{"formula": "In3GaSb4", "sg": "No. 121", "case": "-1% strain applied along the [110] axis", "xc": "PET-MAD-S 1.6 (machine-learned potential)", "atomic volume [Å³/atom]": 33}
{"formula": "Rh2Pt5", "sg": "C2/m", "case": "-1% uniaxial strain along [100]", "xc": "PBEsol", "atomic volume [Å³/atom]": 15}
{"formula": "YbH4N2", "sg": "No. 141", "experiment": "volume = 10.04 Å³/atom (293 K, diffraction)", "xc": "MACE-MPA-0 (machine-learned potential)", "atomic volume [Å³/atom]": 10}
{"formula": "FeNiAs", "sg": "No. 189", "xc": "TPSS", "remark": "not the ground state; doubtful", "atomic volume [Å³/atom]": 12}
{"formula": "TiMnAs", "sg": "No. 189", "case": "↑↑↓", "xc": "r2SCAN", "remark": "doubtful", "atomic volume [Å³/atom]": 15}
{"formula": "Sr2BaAsPO8", "sg": "No. 160", "xc": "PBEsol", "atomic volume [Å³/atom]": 14}
{"formula": "Pb4SSe2Te", "sg": "No. 74", "case": "Imma ordered phase, 62% dissimilar pairs", "xc": "HSE06", "atomic volume [Å³/atom]": 30}
{"formula": "MnAl", "sg": "No. 123", "case": "+3% strain applied along the [110] axis", "xc": "PET-OMat-S (machine-learned potential)", "atomic volume [Å³/atom]": 13}
{"formula": "Pb4CdS2Te3", "sg": "No. 8", "case": "under an applied pressure of 1 GPa", "xc": "PET-MAD-S 1.6 (machine-learned potential)", "atomic volume [Å³/atom]": 30}
{"formula": "B2GaAl2N5", "sg": "No. 119", "xc": "r2SCAN", "atomic volume [Å³/atom]": 9}
{"formula": "Fe4MnPdPt4Ni2", "sg": "P4mm", "xc": "HSE06", "atomic volume [Å³/atom]": 14}
{"formula": "Mg4NiSTe4", "sg": "I-4", "xc": "PBEsol", "atomic volume [Å³/atom]": 29}